Simulation summary

crystal & symmetry & system & experiment & method & remark & result \\
\hline
B1 CsCl & - & - & CsCl (CsCl structure, Pm-3m): longitudinal speed of sound = 2.839 km/s (polycrystal, derived from elastic constants and density, VRH average), transverse speed of sound = 1.585 km/s (polycrystal, derived from elastic constants and density, VRH average), Debye temperature = 168 K (from elastic constants, near 0 K); CsCl (cubic, Pm-3m): Poisson's ratio = 0.27 (293 K, polycrystal average from single-crystal data) & PBEsol & - & Poisson's ratio νH in the Hill approximation 0.306; longitudinal sound velocity vl (polycrystalline) 2.656 km/s; aggregate shear-wave velocity VS 1.405 km/s; elastic Debye temperature θD 135.7 K \\
Ge1 O3 Ti1 & Pm-3m & - & - & vdW-DF-cx & - & Poisson's ratio νH in the Hill approximation 0.300; longitudinal sound velocity vl (polycrystalline) 7.981 km/s; aggregate shear-wave velocity VS 4.262 km/s; elastic Debye temperature θD 629.5 K \\
Hf1 O3 Sr1 & Pm-3m & in the SrTiO3 lattice & unstrained Hf1 O3 Sr1 (orthorhombic perovskite, Pnma): longitudinal speed of sound = 6118 m/s, or 6.118 km/s (ceramic, 298 K, 91% dense, ultrasonic pulse-echo), transverse speed of sound = 3531 m/s, or 3.531 km/s (ceramic, 298 K, 91% dense, ultrasonic pulse-echo), Debye temperature = 490 K (ceramic, from elastic constants, 91% dense, ultrasonic pulse-echo) & r2SCAN & - & Poisson's ratio νH in the Hill approximation 0.297; longitudinal sound velocity vl (polycrystalline) 7.727 km/s; aggregate shear-wave velocity VS 4.152 km/s; elastic Debye temperature θD 602.9 K \\
Mg3 P1 & Pm-3m & - & - & r2SCAN & - & Poisson's ratio νH in the Hill approximation 0.356; longitudinal sound velocity vl (polycrystalline) 5.756 km/s; aggregate shear-wave velocity VS 2.722 km/s; elastic Debye temperature θD 344.0 K \\
antifluorite Mg2Ge & - & - & Debye temperature = 492 K (from elastic constants measured by sound velocities at 80-300 K) & PBE & - & Poisson's ratio νH in the Hill approximation 0.171; longitudinal sound velocity vl (polycrystalline) 5.919 km/s; aggregate shear-wave velocity VS 3.728 km/s; elastic Debye temperature θD 435.3 K \\
half-Heusler YNiBi & F-43m & - & - & r2SCAN & - & Poisson's ratio νH in the Hill approximation 0.242; longitudinal sound velocity vl (polycrystalline) 4.264 km/s; aggregate shear-wave velocity VS 2.488 km/s; elastic Debye temperature θD 291.6 K \\
rock-salt InN & - & in the HfN lattice & unstrained InN (wurtzite, P63mc): Debye temperature = 660 K (calorimetric, calorimetry) & PBEsol & - & Poisson's ratio νH in the Hill approximation 0.288; longitudinal sound velocity vl (polycrystalline) 7.079 km/s; aggregate shear-wave velocity VS 3.860 km/s; elastic Debye temperature θD 570.9 K \\
zinc-blende ZrC & - & - & ZrC (Fm-3m): Poisson's ratio = 0.192, longitudinal speed of sound = 8.24 km/s (298 K); ZrC (NaCl type, Fm-3m): Debye temperature = 617 K (298 K, diffraction, X-ray Debye-Waller factors) & RPBE & - & Poisson's ratio νH in the Hill approximation 0.378; longitudinal sound velocity vl (polycrystalline) 6.277 km/s; aggregate shear-wave velocity VS 2.776 km/s; elastic Debye temperature θD 364.8 K \\
Cs1 H1 & Pm-3m & - & - & PBE & - & Poisson's ratio νH in the Hill approximation 0.251; longitudinal sound velocity vl (polycrystalline) 2.490 km/s; aggregate shear-wave velocity VS 1.436 km/s; elastic Debye temperature θD 155.9 K \\
B20 PtAl & P213 & - & - & PBEsol & - & Poisson's ratio νH in the Hill approximation 0.324; longitudinal sound velocity vl (polycrystalline) 4.938 km/s; aggregate shear-wave velocity VS 2.518 km/s; elastic Debye temperature θD 345.1 K \\
rock-salt ScN & Fm-3m & - & Debye temperature = 721 K & LDA & - & Poisson's ratio νH in the Hill approximation 0.190; longitudinal sound velocity vl (polycrystalline) 9.999 km/s; aggregate shear-wave velocity VS 6.184 km/s; elastic Debye temperature θD 916.5 K \\
rock-salt GaN & - & - & GaN (P63mc): Poisson's ratio = 0.18 (single crystal, 298 K), longitudinal speed of sound = 7.799 km/s (single crystal, average of measured single-crystal elastic constants), transverse speed of sound = 4.444 km/s (single crystal, average of measured single-crystal elastic constants); GaN (wurtzite, P63mc): Debye temperature = 600 K & LDA & - & Poisson's ratio νH in the Hill approximation 0.226; longitudinal sound velocity vl (polycrystalline) 7.852 km/s; aggregate shear-wave velocity VS 4.670 km/s; elastic Debye temperature θD 732.4 K \\
B1 BaTe & - & - & - & r2SCAN & - & Poisson's ratio νH in the Hill approximation 0.255; longitudinal sound velocity vl (polycrystalline) 3.308 km/s; aggregate shear-wave velocity VS 1.898 km/s; elastic Debye temperature θD 177.7 K \\
cubic perovskite PbSnO3 & - & at 5 gigapascals & - & PBE & - & Poisson's ratio νH in the Hill approximation 0.262; longitudinal sound velocity vl (polycrystalline) 5.517 km/s; aggregate shear-wave velocity VS 3.135 km/s; elastic Debye temperature θD 432.5 K \\
rock-salt PbS & - & - & Poisson's ratio = 0.276 (isotropic average of measured elastic constants), longitudinal speed of sound = 3450 m/s (300 K, ultrasonic pulse-echo), transverse speed of sound = 1900 m/s, or 1.9 km/s (300 K, ultrasonic pulse-echo), Debye temperature = 229 K (rock salt, 300 K) & r2SCAN & - & Poisson's ratio νH in the Hill approximation 0.267; longitudinal sound velocity vl (polycrystalline) 3.744 km/s; aggregate shear-wave velocity VS 2.111 km/s; elastic Debye temperature θD 234.8 K \\
cubic BaTiO3 & - & - & BaTiO3 (P4mm): Poisson's ratio = 0.34 (296 K), longitudinal speed of sound = 5.65 km/s (293 K, sample density 5.5 g/cm3), transverse speed of sound = 2.9 km/s & PBE & - & Poisson's ratio νH in the Hill approximation 0.230; longitudinal sound velocity vl (polycrystalline) 7.168 km/s; aggregate shear-wave velocity VS 4.244 km/s; elastic Debye temperature θD 595.1 K \\
zinc-blende AlP & F-43m & - & Knoop hardness = 4.9 GPa (zincblende, 300 K), Debye temperature = 687 K (300 K) & PBEsol & - & Poisson's ratio νH in the Hill approximation 0.275; empirically estimated Vickers hardness 6.946 GPa; longitudinal sound velocity vl (polycrystalline) 7.934 km/s; aggregate shear-wave velocity VS 4.420 km/s; elastic Debye temperature θD 536.0 K \\
rutile MnF2 & P42/mnm & - & Poisson's ratio = 0.346 (rutile, 298 K, Hill average from single-crystal elastic constants, ultrasonic pulse), longitudinal speed of sound = 5.779 km/s (rutile, 300 K, Hill average of single-crystal constants, pulse ultrasonic) & PBEsol & doubtful & Poisson's ratio νH in the Hill approximation 0.372; longitudinal sound velocity vl (polycrystalline) 5.799 km/s \\
fluorite-type SnO2 & - & - & SnO2 (P42/mnm): Poisson's ratio = 0.29 (single crystal, Voigt-Reuss-Hill average of ultrasonic elastic constants) & r2SCAN+rVV10 & - & Poisson's ratio νH in the Hill approximation 0.360 \\
hexagonal K3Bi & P63/mmc & - & - & PBEsol & doubtful & Poisson's ratio νH in the Hill approximation 0.283 \\
antifluorite Mg2Si & - & - & Poisson's ratio = 0.18, Debye temperature = 450 K & PBE+D3 & - & Poisson's ratio νH in the Hill approximation 0.171; longitudinal sound velocity vl (polycrystalline) 7.667 km/s; aggregate shear-wave velocity VS 4.830 km/s; elastic Debye temperature θD 576.7 K \\
Rh & - & - & Poisson's ratio = 0.26 (fcc, 293 K), longitudinal speed of sound = 6190 m/s, or 6.19 km/s (fcc, 293 K), transverse speed of sound = 3.64 km/s (polycrystal), Debye temperature = 480 K (fcc) & PBE & - & Poisson's ratio νH in the Hill approximation 0.251; longitudinal sound velocity vl (polycrystalline) 6.163 km/s; aggregate shear-wave velocity VS 3.553 km/s; elastic Debye temperature θD 486.7 K \\
TiSiO4 & F-43m & - & - & PBEsol & - & Poisson's ratio νH in the Hill approximation 0.398; longitudinal sound velocity vl (polycrystalline) 8.931 km/s; aggregate shear-wave velocity VS 3.683 km/s; elastic Debye temperature θD 452.6 K \\
C15 CaAl2 & Fd-3m & - & - & LDA & - & Poisson's ratio νH in the Hill approximation 0.192; longitudinal sound velocity vl (polycrystalline) 6.842 km/s; aggregate shear-wave velocity VS 4.224 km/s; elastic Debye temperature θD 510.2 K \\